Simulation summary

## stannous oxide (Iba2, orthorhombic)
r2SCAN+rVV10 results
hole mass in the heaviest direction: 2.02 mₑ
density-of-states mass of the holes: 1.06 mₑ
holes' distance to the next band at their edge: 0.73 eV
holes' least distance to the next band, among the states near their edge: 0.66 eV

## Cs3NaTiO4 (P213)
DFT-r2SCAN results
formation energy: -2.15 eV per atom

## ordered Na0.5Li1.5ZrF6 (I41/acd, tetragonal), element: Na
a learned potential, harmonic, on a structure that the potential relaxed and DFT didn't results
lowest optical phonon at Γ (negative if imaginary) by a learned potential: 34 cm⁻¹
highest phonon at Γ without the LO shift by a learned potential: 651 cm⁻¹
lowest phonon among the waves that double the cell (negative if imaginary) by a learned potential: 27 cm⁻¹
most imaginary phonon (negative, or 0 if there is none) by a learned potential: 0 cm⁻¹
top of the phonon spectrum by a learned potential: 653 cm⁻¹
mean phonon frequency by a learned potential: 293 cm⁻¹

## intermetallic TmNi2Sn (Fm-3m, cubic)
DFT-r2SCAN results
mean linear thermal expansion at 300 K in the full quasi-harmonic approximation by r2SCAN: 19.0 10⁻⁶/K
share of the positive part of the expansion at 300 K that modes with a negative Grüneisen parameter cancel, by r2SCAN: 0.0 %

## SrB2O4 (Pbcn)
r2SCAN+rVV10 results
volume: 12.1 Å³ per atom
measured: volume = 12.26 Å³/atom (293 K, diffraction)

## intermetallic La4PdTl12 (P4/mmm, tetragonal)
DFT-r2SCAN results
calculated band gap: 0.00 eV

## K4ZnSb2 (R-3m)
r2SCAN+rVV10 results
volume: 41.8 Å³ per atom

## RbBe2F5 (rubidium beryllium fluoride) (P31m, trigonal)
DFT-PBEsol results
volume: 13.8 Å³ per atom
measured: RbBe2F5 (P1): volume = 14.31 Å³/atom (diffraction)

## CsSc2In3Te8 (cesium scandium indium telluride) (C2/m, monoclinic)
r2SCAN+rVV10 results
net magnetic moment: 0.00 μB per atom

## Rb2SiF6 (Fm-3m)
r2SCAN+rVV10 results
static dielectric constant: 4.4

## Cs2PtSb2 (cesium platinum antimonide) (Cmcm, orthorhombic)
DFT-HSE06 results
calculated band gap: 1.24 eV

## CaMgPd2H6 (calcium magnesium palladium hydride) (Fm-3m, cubic)
DFT-PBEsol results
net magnetic moment: 0.00 μB per atom